Computed values

HSE06 gives fergusonite LaNbO4 in C2/c a calculated bandgap energy of 5.49 eV. When it is measured, the band gap is 4.35 eV (monoclinic fergusonite, powder, UV-vis diffuse reflectance).
HSE03+SOC gives SnSTe in P21/m, No. 11 a calculated bandgap energy of 0.00 eV.
HSE06+D3(BJ) predicts that NbSnS2Se2 in P-3m1 has a calculated bandgap energy of 0.00 eV.
r²SCAN+D3(BJ) gives alpha-As2Te3 a calculated bandgap energy of 0.53 eV. Measurements on As2Te3 (C2/m) find a band gap of 1.0 eV (monoclinic, 0 K).
HSE06 predicts that Sc5Bi4S in I4/mmm, No. 139 has a calculated bandgap energy of 0.00 eV.
GLLB-SC gives SrCaMgPAs in Cmc21 (+3.6% biaxial strain in the (100) plane) a calculated bandgap energy of 2.70 eV.
PBEsol predicts that Ni3CuAl6 in P3m1, No. 156 (+0.75% shear strain between [1-100] and [0001]) has a calculated bandgap energy of 0.00 eV.
LDA predicts that α-N in Pa-3 has a calculated bandgap energy of 6.37 eV. Experimentally, N2 (Pa-3) has an optical gap of 8.5 eV (film, 6 K, VUV absorption).
SCAN gives Cd3MnTe4 in R3m (spins ferromagnetic) a calculated bandgap energy of 0.73 eV.
HSE06+D3(BJ) gives TaTiSe4 in P2/m, No. 10 a calculated bandgap energy of 0.00 eV.
r2SCAN gives Cu3Ni3C2 in R32, No. 155 a calculated bandgap energy of 0.00 eV.
HSE06 gives BeCd6Te7 in R3 (on the lattice of BeHg6Te7) a calculated bandgap energy of 1.80 eV.
GW (G₀W₀@PBE) predicts that C16H48Ge4Tl2P2 in P-1, No. 2 has a calculated bandgap energy of 5.08 eV.
HSE12s predicts that RuAl2 in Fm-3m, No. 225 (on the lattice of PtAl2) has a calculated bandgap energy of 0.00 eV. In experiments on unstrained RuAl2 (Fddd), the band gap is 0.3 eV (polycrystal, 95% dense, Arrhenius fit of resistivity above 500 K).
HSE06 predicts that Ge9Si7 in P3m1 has a calculated bandgap energy of 0.92 eV.
PBEsol+DMFT predicts that PrNiO2 in P4/mmm (remark: 4f levels left out) has a calculated bandgap energy of 0.00 eV.
r²SCAN+D3(BJ) gives Se in C2/m, No. 12 a calculated bandgap energy of 0.00 eV. Measurements on Se (trigonal) find a band gap of 1.8 eV (300 K, direct).
r²SCAN+D3(BJ) gives NbMo3Se6Te2 in P3m1 (+0.8% biaxial strain in the (0001) plane) a calculated bandgap energy of 0.00 eV.
HSE06+D3(BJ) predicts that C22H15I2O6P in P1, No. 1 has a calculated bandgap energy of 3.68 eV.
HSE06+D3 predicts that SiSe2 in P-3m1 (+0.75% biaxial strain in the (0001) plane) has a calculated bandgap energy of 1.17 eV. In experiments on unstrained SiSe2 (phase not stated), the band gap is 2.4 eV.
HSE06 predicts that Ga2SSe2 in I41md, No. 109 (at 2 GPa) has a calculated bandgap energy of 2.97 eV.
r2SCAN predicts that Ba2CoZnO2S2 in P3m1, No. 156 (+2.4% biaxial strain in the (0001) plane) has a calculated bandgap energy of 1.43 eV.
HSE06+D3(BJ) gives C10H10F6IN2P in C2/m, No. 12 a calculated bandgap energy of 4.70 eV.
HSE06 predicts that HfTa2VO8 in C222 (at 3 GPa) has a calculated bandgap energy of 0.00 eV.